Computed values

CuLaSrS3 (Pnma)
functional: r2SCAN meta-GGA
net magnetization: 0.00 Bohr magnetons per atom

InPt2Ca4Ba (C2/m)
functional: r2SCAN meta-GGA
bulk modulus B: 36 GPa

Ir2NiCoMg2 (Ama2)
functional: r2SCAN meta-GGA
atomic volume: 14.5 Å3/atom

SrBe3O4 (P6322)
functional: r2SCAN meta-GGA
heat of formation: -2.99 eV per atom

Zn12Mg2CaGeF32 (C2)
functional: HSE06 hybrid DFT
calculated E_gap with SO coupling: 4.66 eV

Mg3CdTe4 (P-43m), (110) surface, against: water
functional: band alignment (HSE06, as a correction to r2SCAN+rVV10)
HSE06 driving force for photocatalytic H₂ evolution at pH 7: 0.54 eV
VBM offset below the O₂/H₂O redox level at pH 7 (HSE06): 0.98 eV
min(HER margin, OER margin) at pH = 7 (HSE06, most stable surface): 0.54 eV

PbPt24Ni6Ho (P4/mmm)
functional: r2SCAN meta-GGA
calculated density: 18.66 g cm⁻³
E_hull (compound itself excluded from the hull): 48 meV atom⁻¹
density of states at the Fermi energy: 0.98 per eV per atom

Hf2N3H2 (R-3m)
functional: rev-vdW-DF2
atomic volume: 10.2 Å3/atom

HfTi3O8 (P-4m2)
functional: r2SCAN+U
atomic volume: 12.1 Å3/atom

In2MgK2Cs2As4 (Pccm)
functional: r2SCAN, with faces that a learned potential relaxed and DFT didn't
5 nm particle formation energy from slabs optimized with a machine learning potential rather than DFT: -0.588 eV per atom

silicon(IV) selenide (I-42d)
functional: r2SCAN meta-GGA
bulk modulus B: 4 GPa

CaIr2SiAs (P4/nmm)
functional: r2SCAN meta-GGA
calculated density: 10.10 g cm⁻³
E_hull (compound itself excluded from the hull): 90 meV atom⁻¹
atomisation energy per atom: 5.59 eV per atom
density of states at the Fermi energy: 0.46 per eV per atom

SmZnAsO (P4/nmm)
functional: HSE06 hybrid DFT
calculated density: 7.06 g cm⁻³
E_hull (compound itself excluded from the hull): -60 meV atom⁻¹

Ru6Sr2NaKAs6 (P4mm)
functional: r2SCAN+rVV10
net magnetization: 0.00 Bohr magnetons per atom

Zr2In2CdS8 (C222_1)
functional: r2SCAN+rVV10
heat of formation: -1.21 eV per atom

Na2Ti3O7 (P21/m)
functional: HSE06 hybrid DFT
atomic volume: 12.1 Å3/atom
measured: volume 12.16 Å³/atom (diffraction)

BiCs3S3 (P2_13), (110) slab
functional: r2SCAN meta-GGA
surface energy per unit area: 0.19 J/m²

ZrNiTe (P-3m1)
functional: r2SCAN meta-GGA
calculated density: 6.54 g cm⁻³
E_hull (compound itself excluded from the hull): 178 meV atom⁻¹
atomisation energy per atom: 4.82 eV per atom
density of states at the Fermi energy: 0.67 per eV per atom

WKTe2 (P-1)
functional: r2SCAN+rVV10
calculated density: 7.40 g cm⁻³
E_hull (compound itself excluded from the hull): 261 meV atom⁻¹
atomisation energy per atom: 3.90 eV per atom

ZnMn4C2 (Pnma)
functional: r2SCAN meta-GGA
calculated density: 6.83 g cm⁻³
E_hull (compound itself excluded from the hull): 60 meV atom⁻¹
atomisation energy per atom: 4.27 eV per atom
density of states at the Fermi energy: 0.32 per eV per atom

Nb9Ru7O32 (Fmm2)
functional: r2SCAN meta-GGA
bulk modulus B: 243 GPa

AlIr3Ti2 (P-3m1)
functional: r2SCAN meta-GGA
largest site-resolved magnetic moment: 0.53 μ_B
μ0M: 0.23 T
abs((N_↑ − N_↓)/(N_↑ + N_↓)) at EF: 76 %
E(lowest non-FM order) − E(FM): 22 meV per magnetic atom

CuNi5Ge2 (I4/mmm), (112) slab, without spin polarization
functional: r2SCAN meta-GGA
work function φ: 4.76 eV

Sn15MoGe8Si8 (C2)
functional: r2SCAN meta-GGA
net magnetization: 0.00 Bohr magnetons per atom